DFT results

At the DFT (PBE) level, Ga<sub>2</sub>AlBAs<sub>4</sub> in P3m1 (-4.5% strain along the [1-100] axis, no transverse cell relaxation) shows a strain-induced change in total energy of 18.26 meV atom⁻¹ and a uniaxial stress (tension positive) of -6.376 GPa.
At the DFT (PBEsol) level, a sheet of YOCl (on the lattice of BiOCl) shows an electron affinity (EA) of 2.48 eV.
Experiment gives unstrained SrTiO3 (Pm-3m) a volume of 11.91 Å³/atom (diffraction). According to rigid-ion Morse (force field), cubic strontium titanium trioxide in Pm-3m ((111) in-plane biaxial strain of +1.5%) has a V/N of 12.3 A^3/atom.
At the DFT (PBEsol) level, kyanite (Al<sub>2</sub>SiO<sub>5</sub>) in P-1 (at p = 1.5 GPa) shows a m<sub>e</sub>* of 0.41 m_0.
At the DFT (PBE) level, Ag<sub>2</sub>CuSn in Pm (+3.6% strain along the [010] axis, no transverse cell relaxation) shows a DOS near E<sub>F</sub> (about ±0.2 eV) of 0.297 states/eV per atom and a uniaxial stress (tension positive) of 3.481 GPa.
At the DFT-LDA level, Li<sub>3</sub>Ga in Fm-3m shows a C44 of 36.23 GPa, a Poisson's ratio (Voigt–Reuss–Hill average) of 0.239, a longitudinal sound speed in the polycrystalline material of 4.777 km/s, an isotropic aggregate V<sub>S</sub> of 2.797 km/s and an elastic-constant Debye temperature T<sub>D</sub> of 377.9 K.
In the lab, Sc2O3 (Ia-3) shows a density of 3.864 g/cm³ (powder, given as specific gravity). At the DFT (PBEsol) level, Sc2O3 in R3m shows a lattice parameter a of 3.386 Å, a unit-cell edge length c of 18.23 Å, a crystal density of 3.795 g/cm3, a nearest-neighbor distance averaged over all atoms of 2.041 Å, a smallest first-neighbour distance of scandium of 1.966 Å and a d<sub>max</sub> from Sc to its first coordination shell of 2.237 Å.
At the DFT (PBE) level, LiBaBi in P-6m2 shows a V/N of 34.0 A^3/atom.
At the DFT-LDA level, RbFeH<sub>4</sub> in P4/mmm (remark: not the ground state) shows a magnetic moment of 0.00 Bohr magnetons per atom.
In the lab, ZrSiO4 (phase not stated) shows a band gap of 6.5 eV. At the DFT (PBE) level, zirconium(IV) silicate (ZrSiO<sub>4</sub>) in Cmmm shows a computed energy gap of 1.42 eV.
At the DFT-LDA level, 1T-niobium(IV) sulfide shows a DOS near E<sub>F</sub> (about ±0.2 eV) of 0.546 states/eV per atom, a Fermi velocity averaged over the Fermi surface of 4.828 10⁵ m/s, a G<sub>Hill</sub> of 48.84 GPa, a VRH Young's modulus of 116.3 GPa, a C11 of 186.0 GPa and a C12 of 36.74 GPa.
At the MACE-MPA-0 (machine-learned potential) level, Zr3Ge3N8 in Imm2 (+1% uniaxial strain along [001]) shows a V/N of 12.5 A^3/atom.